In the lab, NaSnP (P63mc) shows an optical gap of 0.95 eV (from a Tauc plot for an indirect gap, at an unstated temperature, by diffuse reflectance). Calculations on NaSnP (P3m1) with hybrid DFT (HSE06) yield a calculated band gap of 1.14 eV.
With hybrid DFT (HSE06), we obtain for Ba2NpO6Ti (Fm-3m, cubic) a calculated band gap of 2.80 eV.
With hybrid DFT (HSE06), we obtain for Cr6O11 (P-1) a calculated band gap of 0.16 eV.
Calculations on BaGe2Mg3 (C2/m, monoclinic) with hybrid DFT (HSE06) yield a calculated band gap of 0.00 eV.
Calculations on Sn2SrTe3 (P-3m1, trigonal) with hybrid DFT (HSE06) yield a calculated band gap of 1.03 eV.
Calculations on GePuSe4Tl2 (P2/m, monoclinic) with r2SCAN+rVV10 yield a calculated band gap of 0.19 eV.
Calculations on Li4O8VY3 (C2, monoclinic) with hybrid DFT (HSE06) yield a calculated band gap of 3.27 eV.
Calculations on KMnNpTe3 (P21/m, monoclinic) with hybrid DFT (HSE06) yield a calculated band gap of 1.73 eV.
Calculations on HgSe2Ta (P-6m2, hexagonal) with hybrid DFT (HSE06) yield a calculated band gap of 0.00 eV.
Calculations on C8H24Ge4MnN2S10 (I-4, tetragonal) with hybrid DFT (HSE06) yield a calculated band gap of 3.39 eV.
Calculations on Ce3AlS6 (Cmc21) with hybrid DFT (HSE06) yield a calculated band gap of 2.75 eV.
Calculations on MgO8P2SrV (P-1, triclinic) with r2SCAN+U yield a calculated band gap of 2.86 eV.